compound; symmetry; system; theory; calculated band gap [eV]; experimental value
Mg3La4Sn; R-3m; on the lattice of Mg3Y4Sn; GGA-PBEsol; 0.0; -
Ga3B5N6Sb2; Pm; at 7.5 GPa; HSE; 0.0; -
BeZnHg₃Te₅; Pm; -; HSE; 0.8; -
LuNdO2; R-3m; on the lattice of GdNdO2; HSE; 0.0; -
N; Cmcm; at 3 GPa; r2SCAN+rVV10; 6.9; N2 (Pa-3): optical gap = 8.5 eV (film, 6 K, VUV absorption)
MoIrRu₃Ni₃; P-4m2; on the lattice of MoIrCo3Ni3; r²SCAN; 0.0; -
alpha-ZrSi; -; -; PBEsol+SOC; 0.0; band gap = 0 eV (B27, metallic, no gap)
Cu₂HgSiS₄; I-42m; -; r2SCANh; 1.4; -
TiRuAl₂; F-43m; +2.25% biaxial strain in the (111) plane; ωB97X; 4.3; -
C₂H₂Cl₄; P2₁/c; at 0.5 GPa; HSE06+D3(BJ); 6.6; -
M'-YTaO₄; -; +2.4% shear strain between [010] and [001]; GLLB-SC; 6.8; YTaO4 (P2/c): optical gap = 5.1 eV (at an unstated temperature, from absorption and luminescence, on a powder)
TiSnS₄; I-4; -; GW (G₀W₀@PBE); 2.2; -
InAlWO6; P-31c; -; LAK; 3.3; -
HfZrTaSe₆; P3m1; -; HSE06+D3(BJ); 0.0; -
orthorhombic CdTiO₃; Pnma; -; GW (G₀W₀@HSE06); 3.9; band gap = 2.8 eV (powder, diffuse reflectance)
HfAg3; P4/nmm; -; HSE; 0.0; -
BaSrO₂; P-6m2; -; GGA-PBEsol; 2.7; -
W₂Ru₄IrPt; C2; Amm2 order; r²SCAN; 0.0; -
Ni₃PtCu; R3m; at 2.5 GPa; GGA-PBEsol; 0.0; -
In6Al3GaP10; Pm; -4.5% biaxial strain in the (100) plane; TASK; 1.5; -
Sr₂NiO₄; I4/mmm; spins alternating (110) planes; HSE; 0.0; -
NdPd₂Sn₂; I4/mmm; -3% uniaxial strain along [100], other dimensions held; r²SCAN; 0.0; -
RbKHgSb; P-6m2; -; WC; 0.0; -
Ni₃AgIn₄; Im-3m; +1.5% shear strain between [001] and [110]; r²SCAN; 0.0; -